Calculated properties

β-GaSe in P63/mmc, Cd substituting for Ga, 1 in 16 by r²SCAN+D3(BJ) (remark: doubtful) => substitution energy E_sub 1.17 eV
ordered Zr0.5Ti0.5SiN2O in #1 by DFT (PBEsol) => average distance from Zr to its 4 nearest neighbors 2.063 Å
ordered Sn0.25Si0.25Ge0.5 in #122, (110) slab, d_slab = 8.3 Å, hydrogen termination by DFT (PBEsol) (remark: doubtful: it includes the strain energy of another functional's geometry) => surface energy referenced to the bulk and molecular H2 0.358 J/m²
HgCd2S2Se in #156, point defect In_Cd (next to 3 S and 1 Se), 25% In substitution by DFT (PBEsol) (remark: doubtful) => net μ_spin per cell 0.000 μB, largest atomic spin magnetic moment 0.000 μB
IrPt2 in Immm, (001) surface, 8.3 Å film by DFT (PBE) => E_vac − EF 5.43 eV
RhCo in #59 by r2SCAN meta-GGA => magnetic moment per atom 1.25 Bohr magnetons per atom
zirconium orthogermanate (ZrGeO4) in #14 by DFT (PBEsol) => volume 10.2 Å³/atom [experiment: ZrGeO4 (I41/a): volume 10.41 Å³/atom (diffraction)]
ordered Ge0.375Si0.625 in #35, point defect Ga_Si (site 2 of 3), 10% Ga substitution by r²SCAN+rVV10 => calculated maximum gap around the Fermi energy 0.326 eV, calculated E_gap (HOMO-LUMO) 0.000 eV